Computed values

With Stillinger-Weber (force field), we obtain for Hg3ZnCdSeTe4 (space group Cm) (+1.6% biaxial strain in the (010) plane) a strain energy of 3.736 meV/atom and a half-trace of the in-plane stress tensor (compression negative) of 1.174 GPa.
Calculations on ordered Ga0.25Al0.75As (space group Cc) with r2SCAN (remark: doubtful: it includes the strain energy of another functional's geometry) yield a formation energy from the elements of -0.59 eV/atom.
Calculations on intermetallic HgPb (space group P-6m2) with PBE+D3(BJ)+SOC yield a V/N of 27.3 Å³ per atom.
With HSE06, we obtain for SnSiO4 (space group P21/c) a theoretical E_gap of 3.99 eV.
Calculations on RbLaF4 (rubidium lanthanum fluoride) (space group R-3m) with LDA (remark: doubtful) yield a hole effective mass (harmonic mean over directions) of 3.508 m_0.
Calculations on ordered GeS0.25Se0.75 (space group P21) (+1.2% [010] uniaxial strain) with HSE06@PBE yield a theoretical E_gap of 1.33 eV. When GeS0.25Se0.75 (alloy, Pnma) is measured, the band gap is 1.27 eV (nanostructure, diffuse reflectance).
Calculations on Sr2SnTiO6 (strontium tin titanium oxide) (space group Fm-3m) (uniaxially strained by +2.4% along [110], zero transverse strain) with PBEsol yield an average nearest-neighbor distance ⟨dNN⟩ of 2.136 Å, a minimum first-shell coordination distance d_min of Ti of 1.943 Å and a maximum first-shell bond length around titanium of 1.968 Å.
With PBEsol, we obtain for GaYN2 (gallium yttrium nitride) (space group R3m) a total (electronic + ionic) dielectric constant of 14.0.
With PBEsol, we obtain for an isolated sheet of TaMoSe4 (tantalum molybdenum selenide) (+1% in-plane uniaxial strain perpendicular to the shortest lattice vector) a DOS within ~0.2 eV of EF of 0.606 states/eV per atom, a strain energy of 0.687 meV/atom and a 2D uniaxial stress σ (positive in tension) of 0.925 N/m.
With optB88-vdW, we obtain for LaLuAl2O6 (lanthanum lutetium aluminum oxide) (space group R3) an electron band mass of 1.45 m_0.
Calculations on B1 aluminum antimonide with WC yield a DOS within ~0.4 eV of EF of 0.524 states/eV per atom.
With PET-OMat-S (machine-learned potential), we obtain for AlCSiTa (space group R3m) a V/N of 13.4 Å³ per atom.
Calculations on VWO5 (vanadium tungsten oxide) (space group I4mm) (at 2.5 gigapascals) with PBE yield a V/N of 16.6 Å³ per atom.
Calculations on Zn2Cd3Sn3O8 (space group C2) with r2SCAN yield a V/N of 15.0 Å³ per atom.
With PBEsol, we obtain for MgZn5O6 (magnesium zinc oxide) (space group P3m1) (+2% (0001) biaxial strain) a V/N of 12.1 Å³ per atom.
Calculations on intermetallic AgIn (space group P4/mmm) (+3.6% (001) biaxial strain) with PET-OMat-S (machine-learned potential) yield a strain energy of 11.63 meV/atom and a half-trace of the in-plane stress tensor (compression negative) of 1.683 GPa.
With PBEsol, we obtain for Pd3AgAuIn (space group P3m1) a DOS within ~0.2 eV of EF of 0.365 states/eV per atom.
With PBE, we obtain for ordered W0.5Mo0.5B (space group I-4m2) a DOS within ~0.2 eV of EF of 0.326 states/eV per atom.
Calculations on cubic STO (space group Pm-3m) (at 3 gigapascals) with MACE-MPA-0 (machine-learned potential) yield a V/N of 12.1 Å³ per atom. Experiment gives SrTiO3 (Pm-3m) at ambient pressure a volume of 11.85 Å³/atom (diffraction).
Calculations on Cu2InAlO4 (copper indium aluminum oxide) (space group P-3m1) with MACE-MPA-0 (machine-learned potential) yield a GH of 42.73 GPa, an E_VRH of 115.5 GPa, a c11 of 172.8 GPa, a c12 of 81.48 GPa, a c13 of 87.91 GPa and a c33 of 378.4 GPa.
Calculations on boron nitride (space group P63/mmc) (-1% (0001) biaxial strain) with GW (G₀W₀@PBE) yield a theoretical direct gap Eg,dir of 5.403 eV. In the lab, BN (hexagonal (layered), P63/mmc) shows a smallest direct gap of 6.42 eV (film, 300 K, photocurrent excitation spectroscopy).
With PBE, we obtain for Na2NiO2 (space group Immm) a theoretical direct gap Eg,dir of 1.189 eV.
With PBE+D3(BJ), we obtain for Mg3Cd2Zn3Se8 (magnesium cadmium zinc selenide) (space group Cmm2) a theoretical E_gap of 1.48 eV.
With PBEsol, we obtain for Rb2PtH4 (rubidium platinum hydride) (space group I4/mmm) (at the lattice parameters of K2PtH4) a c33 of 46.85 GPa, a c44 of 9.20 GPa, a Poisson's ratio (Hill) of 0.395, a polycrystalline longitudinal elastic wave velocity vl of 2.704 km/s, a S-wave velocity of the polycrystalline material of 1.127 km/s and an elastic-constant Debye temperature TD of 146.0 K.